First-principles data

Compound, Space group, Case, Theory, Remark, Result, lab value
RhSi, P21/c, -, vdW-DF2, -, calculated bandgap 0.00 eV, -
Ba2SmInSe5, Cmc21, -, HSE06+D3, -, lattice parameter a 4.251 Å; lattice constant b 18.521 Å; length of lattice vector c 13.140 Å, "a = 4.287, b = 18.805, c = 13.25 Å (153 K, diffraction, on the paper's own axes)"
wurtzite CdS, "P6_3mc, #186", -, OFR2, -, lattice parameter a 4.136 Å; length of lattice vector c 6.721 Å, a = 4.15 Å (hP4)
orthorhombic NiSO4, "Cmcm, #63", -, DFT-r2SCAN, -, formation enthalpy -1.39 eV atom⁻¹, "formation enthalpy = -873 kJ/mol (powder, 298.15 K, calorimetry)"
2-MnP4, -, -, optB88-vdW, -, lattice parameter a 5.142 Å; lattice constant b 5.862 Å; length of lattice vector c 5.892 Å; lattice angle α 107.23 °; β angle 115.90 °; γ 93.81 °, "a = 5.861, b = 5.104, c = 5.836 Å (diffraction, on the paper's own axes)"
α-Na3PS4, -, -, SCAN, -, cell volume per atom 20.9 A^3/atom, "volume = 21.44 Å³/atom (300 K, diffraction)"
Co2FeGa, Fm-3m, -, DFT-PBEsol, -, Co spin moment 1.20 μB; Fe spin moment 2.73 μB, -
wittichenite BiCu3S3, -, -, B3LYP, -, calculated bandgap 2.25 eV, "optical gap = 1.2 eV (direct forbidden Tauc fit, optical absorption)"
chalcopyrite AgGaTe2, -, -, B3LYP, -, calculated direct band gap 1.16 eV, band gap = 1.32 eV
body-centered cubic W, -, -, vdW-DF3-opt2, -, cell volume per atom 15.9 A^3/atom, volume = 15.85 Å³/atom (diffraction)
tetragonal LiGdF4, "I4_1/a, #88", -, B3LYP, in its own antiferromagnetic order, net magnetization 0.00 μB/atom, -
NH4Cl phase III, -, -, rev-vdW-DF2, -, cell volume per atom 9.3 A^3/atom, -
Tl3TaS4, I-43m, on the r2SCAN+rVV10 structure, "G0W0 from r2SCAN, plus r2SCAN's shift by spin-orbit coupling", -, calculated bandgap 3.08 eV, band gap = 2.6 eV
orthorhombic Ca2CuO3, "Immm, #71", -, rVV10, -, formation enthalpy -2.40 eV atom⁻¹, -
Ba2EuSbO6, Fm-3m, -, PBE0, "of the electrons alone, at long wavelengths", index of refraction 1.97; birefringence Δn 0.00655, -
orthorhombic K2PdSe10, "Pbam, #55", -, B3LYP, it relaxed far from the starting structure, calculated direct band gap 2.41 eV, -
monoclinic LiV3O8, "P2_1/m, #11", -, optB88-vdW, without LO-TO splitting, ω_max(Γ) 1025 cm⁻¹, -
K2Hg(CN)4, Fd-3m, -, r2SCAN+D3, -, cell volume per atom 23.5 A^3/atom, volume = 23.61 Å³/atom (diffraction)
TiAu2, I4/mmm, -, optB88-vdW, in its own antiferromagnetic order, net magnetization 0.00 μB/atom, -
hexagonal Mn5Si3, "P6_3/mcm, #193", -, DFT-PBE, -, lattice parameter a 6.778 Å; length of lattice vector c 4.640 Å, "a = 6.91, c = 4.814 Å (Mn5Si3 type)"
alpha-Na2B4O7, -, -, DFT-PBEsol, -, lattice parameter a 6.555 Å; lattice constant b 8.673 Å; length of lattice vector c 10.528 Å; lattice angle α 93.16 °; β angle 94.51 °, -
layered LiVO2, R-3m, -, HSE06+D3, in its own antiferromagnetic order, net magnetization 0.00 μB/atom, -
orthorhombic CsCu2I3, "Cmcm, #63", based on the r²SCAN-rVV10 crystal structure, LC-ωPBE, -, calculated bandgap 7.93 eV, -
D022 VPt3, -, -, PBE0, -, cell volume per atom 14.9 A^3/atom, volume = 14.58 Å³/atom (diffraction)
AgTe, Pnma, -, B3LYP, it relaxed far from the starting structure, formation enthalpy -0.14 eV atom⁻¹, -
CuP2, P21/c, -, r2SCANh, -, cell volume per atom 16.0 A^3/atom, volume = 16.14 Å³/atom (diffraction)
rock-salt NbC, "Fm-3m, #225", -, SCAN, without LO-TO splitting, ω_max(Γ) 520 cm⁻¹, "zone-centre TO phonon = 17 THz (zone-centre optical mode, TO and LO not distinguished)"
TlCuSe2, I-42d, -, HSE06+D3, -, lattice parameter a 5.786 Å; length of lattice vector c 11.718 Å, "a = 5.844, c = 11.65 Å (chalcopyrite, L.T., 298 K)"
perovskite KMgF3, Pm-3m, -, vdW-DF3-opt2, -, cell volume per atom 12.8 A^3/atom, volume = 12.70 Å³/atom (diffraction)
orthorhombic SrMgSnSe4, "Fdd2, #43", -, PBE0, -, calculated direct band gap 3.54 eV, -
tetragonal TiBe12, "I4/mmm, #139", -, HSEsol, -, isotropic shear modulus 151 GPa; effective isotropic Young modulus Y 329 GPa; effective isotropic Poisson ratio 0.0870; elastic stiffness c11 383 GPa; elastic stiffness c12 -4.1 GPa; elastic stiffness c13 25.2 GPa, "shear modulus = 127 GPa (ceramic, ultrasonic velocity), Young's modulus = 282 GPa (D2b), Poisson's ratio = 0.099 (D2b)"
gamma-Ge3N4, Fd-3m, -, r2SCAN+D3, -, compression modulus 253 GPa, "bulk modulus = 295 GPa (powder, high-pressure equation of state)"